Simulation summary

| compound | space group | system | theory | remark | calculated bandgap [eV] | measured |
|---|---|---|---|---|---|---|
| Sn2GeSeTe2 | P3m1 | - | HSE06@PBE | - | 0.54 | - |
| Bi2MnS4 | R-3m | ultrathin sheet, 1 layer | DFT (LDA) | - | 0.74 | - |
| Ge2Sb2Se2Te3 | Cm | - | HSEsol | doubtful | 0.39 | - |
| PbGe(11-20) slab | P3m1 | 5.8 Å film | AM05 | - | 0.00 | - |
| AlGaInAs3(11-20) slab | P3m1 | 6.2 Å film | DFT-PBE | - | 0.47 | - |
| MnSb(10-10) slab | P6_3/mmc | 13.8 Å film | vdW-DF2 | - | 0.00 | - |
| ordered In0.5Ga0.5S | R3m | ultrathin sheet, 3 layers | PBE+D3(BJ) | doubtful | 1.07 | - |
| SnSSe | C2/m | sheet, 1 layer | PBE0@PBE | - | 2.41 | SnSSe (alloy, P-3m1): band gap = 1.59 eV (nanostructure, diffuse reflectance) |
| beta-Ga2O3 | C2/m | (100) surface, 11.9 Å film | HSE06@PBE | - | 3.99 | bulk Ga2O3 (β, C2/m): optical gap = 4.7 eV (single crystal, (100) face, UV transmission) |
| ZnHgCdTe3(010) slab | Imm2 | 6.9 Å film | HSE06@PBE | - | 1.82 | - |
| SnS2(110) slab | I-42d | 12.2 Å film | HSE06@PBE | - | 2.58 | bulk SnS2 (CdI2 type, berndtite, P-3m1): band gap = 2.2 eV |
| zinc-blende GaAs | F-43m | (110) surface, 4.0 Å film | DFT-PBEsol | - | 1.53 | bulk GaAs (ZnS type, F-43m): band gap = 1.35 eV (298 K) |